SevenNet-0 (machine-learned potential) predicts that monoclinic Ba1 Bi1 O6 Sn1 Ta1 (Cm) has a mean atomic volume of 16.5 Å3/atom.
HISS predicts that β-zirconium monosilicide has a mean atomic volume of 17.3 Å3/atom. As measured, it has a volume of 17.49 Å³/atom (diffraction).
DFT-r2SCAN gives cubic Cd1 F6 Si1 (Fm-3m) a mean atomic volume of 14.9 Å3/atom.
r²SCAN+D3(BJ) gives 2H-tungsten diselenide a mean atomic volume of 20.5 Å3/atom. As measured, WSe2 (P63/mmc) has a volume of 20.26 Å³/atom (diffraction).